DFT results

N12-SX gives FeAuF6 in R-3 (under biaxial strain of +1.6% in the (10-10) plane, other dimensions fixed) a largest spin moment on one atom of 4.142 μB.
DFT-r2SCAN gives hexagonal Gd2O3 in P-3m1 (-3.6% biaxial strain in the (10-10) plane, other dimensions held) a largest spin moment on one atom of 6.888 μB, an energy relative to the unstrained cell of 38.62 meV/atom and a mean in-plane stress, positive in tension of -13.13 GPa.
DFT-HSE06 predicts that rhombohedral lanthanum iron oxide (-3% strain along [0001], no Poisson relaxation) has a largest spin moment on one atom of 4.172 μB. Experimentally, unstrained LaFeO3 (Pnma) has an ordered moment of 4.65 μB (for Fe, 43 K, neutron powder diffraction).
HSE12 gives CoCd2O3 in Cc (remark: not the ground state) a largest spin moment on one atom of 2.605 μB.
PBEsol+U+SOC gives Cs2PuCl6 in P-3m1 a largest spin moment on one atom of 3.962 μB and a largest orbital moment on one atom, in size of 2.795 μB.
r2SCAN+SOC predicts that NiGeO3 in R-3 has a largest spin moment on one atom of 1.674 μB and a largest orbital moment on one atom, in size of 0.082 μB.
DFT-HSE06 gives Cu2NiSiO4 in P2/m (+1.6% uniaxial deformation along [001]) a largest spin moment on one atom of 1.711 μB, an energy relative to the unstrained cell of 2.225 meV/atom and a uniaxial stress, positive in tension of 4.493 GPa.
DFT-PBEsol gives TaCrCoPt in P2/m (remark: doubtful) a largest spin moment on one atom of 0.653 μB.
N12 gives Eu2FeH6 in Fm-3m (+1% biaxial strain in the (001) plane, other dimensions held) a largest spin moment on one atom of 6.665 μB, an energy relative to the unstrained cell of 0.847 meV/atom and a mean in-plane stress, positive in tension of 1.495 GPa.
DFT-r2SCAN gives Ce2TiAlO6 in R-3 a largest spin moment on one atom of 1.000 μB.
r2SCAN+rVV10 gives dinickel orthosilicate spinel (ε_biax = -1.6% in the (110) plane) a largest spin moment on one atom of 1.678 μB, an energy relative to the unstrained cell of 5.940 meV/atom and a mean in-plane stress, positive in tension of -6.520 GPa. Measurements on unstrained Ni2SiO4 (Pnma) find an ordered moment of 2.08 μB (for Ni, 2 K, neutron powder diffraction).
SCAN+rVV10 gives MgVI4 in R-3m (+2.4% uniaxial strain along [11-20]) a largest spin moment on one atom of 2.686 μB.
DFT (LDA) gives Co2Mn3O8 in P63mc (remark: not the ground state) a largest spin moment on one atom of 2.404 μB.
PBEsol+SOC predicts that La2Mn2O3Te2 in I4/mmm (ε_biax = -2.4% in the (100) plane) has a largest spin moment on one atom of 4.080 μB and a largest orbital moment on one atom, in size of 0.032 μB.
vdW-DF-cx gives Mg2V3O8 in P63mc a largest spin moment on one atom of 0.921 μB.
r2SCAN+SOC gives Ti3Rh2Ag in P4/mmm a largest spin moment on one atom of 0.778 μB and a largest orbital moment on one atom, in size of 0.008 μB.